Computed values

According to mBEEF, Tl2PbBr4 in C2/m (-2.4% uniaxial strain along [100]) has a hole eff. mass (directional harmonic avg.) of 0.567 m_0. According to PET-MAD-S 1.6 (machine-learned potential), Ag3AlF8 in C222 (-1% uniaxial strain parallel to [100]) has a V/N of 15 A^3/atom. According to PBEsol, Ti2Co4CuRh in P4/mmm (pressurized to 7.5 GPa) has a volumetric change of -3.069 %. At the r2SCAN level, ZnS (zinc sulfide) in P63mc (pressurized to 2.5 GPa) shows a V/N of 19 A^3/atom. When ZnS (4-layer polytype, P63mc) at ambient pressure is measured, the volume is 19.81 Å³/atom (diffraction). At the PBEsol level, Ba2CdWO6 in Fm-3m (cell parameters taken from Ba2MnWO6) shows a polycrystalline Poisson's ratio ν (Hill average) of 0.329, a longitudinal acoustic velocity (polycrystalline average) of 5.874 km/s, a S-wave velocity of the polycrystalline material of 2.963 km/s and a Debye temperature Θ_D from the average sound velocity of 415.1 K. At the DD-r2SCANH level, C16H22O8 in P-1 shows a calculated minimum direct band gap of 5.766 eV. According to BEEF-vdW, CeBiTe in P4/nmm (biaxially strained by -3% in the (100) plane) has a mean density of states in a window of roughly ±0.2 eV centred on E_F of 2.029 states/eV per atom, a spin polarization P close to the Fermi level of 85.44 % and a maximum local spin moment of 0.816 Bohr magnetons. At the HSE06 level, langasite-type Sr3Al3Si2NbO14 (remark: doubtful) shows an electron band mass of 2.51 m_0. According to optB88-vdW, Ti2CoAu in P4/mmm has a mean density of states in a window of roughly ±0.2 eV centred on E_F of 1.269 states/eV per atom, a mean Fermi velocity ⟨v_F⟩ of 2.515 10⁵ m/s, a spin polarization P close to the Fermi level of 16.59 % and a maximum local spin moment of 0.584 Bohr magnetons. At the PBEsol level, ZrTaNi2Si4 in P4mm shows a mean density of states in a window of roughly ±0.2 eV centred on E_F of 0.704 states/eV per atom, a spin polarization P close to the Fermi level of -0.16 % and a maximum local spin moment of 0.073 Bohr magnetons. At the LDA level, Co4Pt5Cu in P4/mmm (biaxially strained by +2% in the (001) plane) shows a ΔE vs. the undeformed cell of 10.72 meV atom⁻¹ and an avg. in-plane stress (+ = tension) of 6.260 GPa. According to MACE-MPA-0 (machine-learned potential), AgCu2PTe4 in I-42m has an elastic constant C44 of 16.46 GPa, a polycrystalline Poisson's ratio ν (Hill average) of 0.357, a longitudinal acoustic velocity (polycrystalline average) of 3.362 km/s, a S-wave velocity of the polycrystalline material of 1.587 km/s and a Debye temperature Θ_D from the average sound velocity of 175.7 K. At the PBEsol level, Li7NbO6 in R3 (+2% biaxial strain in the (11-20) plane, other dimensions held) shows a hole eff. mass (directional harmonic avg.) of 1.248 m_0, a ΔE vs. the undeformed cell of 4.341 meV atom⁻¹ and an avg. in-plane stress (+ = tension) of 4.294 GPa. At the LAK level, LaLuH2O2S2 in Pm shows a calculated minimum direct band gap of 3.473 eV. According to HSE06+BSE, Be2Br3I in Cm (on the lattice of Be2Cl3I) has an E_b (lowest direct exciton) of 1.053 eV, an excitation energy of the lowest-lying bright excitonic state of 5.322 eV and a 589 nm refractive index with excitonic contributions included of 2.000. At the PBEsol level, ordered Ba3As1.5P0.5 in Cm shows a mass density of 4.948 g/cc, a mean NN distance of 3.282 Å, a cell parameter a of 16.74 Å, a lattice constant b of 5.517 Å, a lattice constant c of 9.553 Å and a lattice parameter β (conventional cell) of 124.8 °. According to HSE06, RuNi5 in Amm2 (+3.6% (010) biaxial strain, out-of-plane dimension fixed) (remark: doubtful: the cells may be in different spin or electronic states, so their differences needn't come from the stated change) has a magnetic moment of 1.0 μB/atom. According to PBEsol, CdGa4Se7 in C2/c has a heat of formation of -0.5 eV per atom. At the EAM (force field) level, Zr5Ni4Al in P4/m (+1.6% uniaxial strain along [110], other dimensions held) shows a ΔE vs. the undeformed cell of 2.071 meV atom⁻¹ and a uniaxial tensile stress (negative in compression) of 2.377 GPa. At the HISS level, Sn3HfSSe7 in Cm (-0.5% uniaxial strain parallel to [010]) shows a calculated band gap E_g of 0.7 eV. At the r2SCAN level, Ba5Sb2OSe in P4/mmm shows a V/N of 37 A^3/atom. At the N12 level, Cu2CdPbTe4 in I-42m shows a heat of formation of -0.1 eV per atom. At the HSE06 level, CaPb3Ge2O8 in C2 (+1% uniaxial strain parallel to [010]) shows a calculated band gap E_g of 4.0 eV. At the rMS-RPBEl level, Rh3Co5 in I-4m2 (on the lattice of Rh3Ir5) shows a magnetic moment of 1.6 μB/atom.